γ-S: calculated and measured properties

Density: calculated: r2SCAN+rVV10 2.09 g/cm³; HSE06+D3 2.14 g/cm³ | experiment: 2.02 g/cm³ (rosickyite (γ), calculated from cell, X-ray cell); 2.05 g/cm³ (gamma, monoclinic, given as specific gravity)
Volume: calculated: r2SCAN+rVV10 25.48 Å³/atom; HSE06+D3 24.9 Å³/atom | experiment: 26.21 Å³/atom (diffraction); 26.34 Å³/atom (diffraction)